DFT results

- cubic LaH3, -1% uniaxial strain along [110]: DFT-PBE ρ 5.463 g cm⁻³, mean nearest-neighbor separation 2.409 Å, shortest center-to-vertex distance in the La coordination polyhedron 2.410 Å, d_max from La to its first coordination shell 2.412 Å, average transverse strain 0.427 %; vs experiment: unstrained LaH3 (face-centred cubic, Fm-3m): density = 5.36 g/cm³
- Si3C2Ge (space group P3m1), at 20 GPa: DFT-PBEsol volume strain εV -10.81 %
- zincblende CrSb: DFT-PBE ρ 5.012 g cm⁻³, mean nearest-neighbor separation 2.654 Å, lattice parameter along the a axis 6.129 Å, d_min(Cr–any atom) 2.654 Å; vs experiment: CrSb (hexagonal, P63/mmc): density = 7.11 g/cm³ (298 K)
- CuBaH3 (space group Pm-3m): DFT-PBE (remark: doubtful) DOS within ~0.2 eV of EF 0.063 states/eV per atom
- Zn3SSeTe (space group No. 156), +0.75% biaxial strain in the (0001) plane: Stillinger-Weber (force field) E_strain 1.579 meV atom⁻¹, direction-averaged in-plane stress σip (positive for tension) 1.377 GPa
- orthorhombic tridymite (SiO2) (space group No. 20): MACE-MPA-0 (machine-learned potential) average volume per atom 15.8 A^3/atom; vs experiment: volume = 15.08 Å³/atom (diffraction)
- InBTeF4 (space group No. 216): DFT-PBEsol average volume per atom 15.4 A^3/atom
- Sr2MnPtO6 (space group No. 123): DFT-PBE (remark: doubtful) max. atomic spin moment ms 2.868 μB
- ordered CdSe0.5Te0.5 (space group No. 156), -1% biaxial strain in the (11-20) plane: PBE+SOC (remark: doubtful: the gap is so narrow that the bands may be crossed or inverted) calculated smallest direct gap 0.055 eV
- GaBAsSb (space group No. 160): DFT-PBEsol hole conductivity effective mass (directional harmonic mean) 0.131 m₀
- Pb2HfSnO6 (space group Pmm2): MACE-MPA-0 (machine-learned potential) average volume per atom 14.4 A^3/atom
- Pb2SnTi3O9 (space group P4/mmm), at 2 GPa: DFT-PBE lattice parameter along the a axis 3.947 Å, c lattice constant 11.84 Å, ρ 7.390 g cm⁻³, mean nearest-neighbor separation 2.134 Å, shortest center-to-vertex distance in the Sn coordination polyhedron 2.774 Å, d_max from Sn to its first coordination shell 2.791 Å
- SrPbTi2O6 (space group P4mm): SevenNet-l3i5+D3(BJ) (machine-learned potential) min. optical phonon freq. at Γ (imag. as negative) 38.00 cm^-1
- LuAlN2 (space group P4/mmm), on the lattice of ScAlN2: PET-OMat-S (machine-learned potential) bulk modulus B 294 GPa
- tetragonal perovskite KNbO3, -2.4% biaxial strain in the (001) plane: DFT-PBE E_strain 3.454 meV atom⁻¹, direction-averaged in-plane stress σip (positive for tension) 0.835 GPa
- Cu3S4 (space group Fd-3m): DFT (r2SCAN) calculated energy band gap 0.00 eV
- AlTaO4 (space group No. 60): PBE0@PBE calculated energy band gap 5.90 eV
- MgGaAlO4 (space group No. 74), +3% biaxial strain in the (001) plane, other dimensions held: DFT-PBEsol mean nearest-neighbor separation 1.970 Å, shortest center-to-vertex distance in the Al coordination polyhedron 1.936 Å, d_max from Al to its first coordination shell 1.984 Å
- tetragonal PbTiO3 (space group P4mm), +0.8% biaxial strain in the (001) plane: PW91 calculated energy band gap 1.71 eV
- CuZnCl4 (space group No. 115), -2.25% biaxial strain in the (001) plane, other dimensions held: PBE+D3 DOS within ~0.2 eV of EF 0.404 states/eV per atom, near-EF spin polarization -90.12 %, max. atomic spin moment ms 0.481 μB
- beta-Si3N4 (space group No. 176), -0.75% uniaxial strain along [0001]: GFN1-xTB (tight binding) average volume per atom 11.3 A^3/atom; vs experiment: unstrained Si3N4 (P63/m): volume = 10.39 Å³/atom (150 K, diffraction)
- CrNbSe4, sheet, +2.4% biaxial strain in its plane: revPBE DOS within ~0.2 eV of EF 0.175 states/eV per atom, near-EF spin polarization 58.97 %, max. atomic spin moment ms 2.950 μB, E_strain 6.659 meV atom⁻¹, mean in-plane stress (σxx + σyy)/2 (negative in compression) 1.267 N/m
- PtInSn (space group No. 216): DFT-PBEsol DOS within ~0.2 eV of EF 0.314 states/eV per atom, mean Fermi velocity ⟨vF⟩ 10.54 10⁵ m/s, Hill shear modulus 33.26 GPa, Young's modulus (Voigt–Reuss–Hill average) 90.38 GPa, stiffness matrix element C11 150.9 GPa, stiffness matrix element C12 84.41 GPa
- ZnSiN2 (space group No. 156), -0.75% biaxial strain in the (0001) plane: PET-OMat-S (machine-learned potential) E_strain 1.403 meV atom⁻¹, direction-averaged in-plane stress σip (positive for tension) -2.814 GPa
- fcc Ca, at 2 GPa: DFT-PBEsol DOS within ~0.2 eV of EF 1.200 states/eV per atom, mean Fermi velocity ⟨vF⟩ 3.240 10⁵ m/s, isotropically averaged Drude plasma energy 3.400 eV, product of resistivity and electron mean free path, averaged over directions 12.91 10⁻¹⁶ Ω m²
- Be3ZnO3Te (space group No. 6): rSCAN calculated energy band gap 0.00 eV
- Y2Sc5GaN8 (space group P4/mmm), +2% biaxial strain in the (001) plane: DFT-PBEsol E_strain 10.68 meV atom⁻¹, direction-averaged in-plane stress σip (positive for tension) 6.880 GPa
- Ni3S4 (space group No. 227): DFT-PBEsol DOS within ~0.4 eV of EF 0.574 states/eV per atom, Hill shear modulus 48.26 GPa, Young's modulus (Voigt–Reuss–Hill average) 129.5 GPa, stiffness matrix element C11 207.4 GPa, stiffness matrix element C12 100.8 GPa, stiffness matrix element C44 45.17 GPa
- RuV2NbO8 (space group No. 65): SevenNet-0 (machine-learned potential) bulk modulus B 193 GPa
- TaNbO5 (space group No. 26): PBE0@PBE calculated energy band gap 5.34 eV
- ordered CrI0.5Br2.5, sheet, +2% biaxial strain in its plane: r2SCAN+rVV10 (remark: doubtful) CBM depth below vacuum 4.76 eV
- Mg4MnO5 (space group No. 166), +1.6% uniaxial strain along [0001]: PBE+U net magnetization 0.50 μB/atom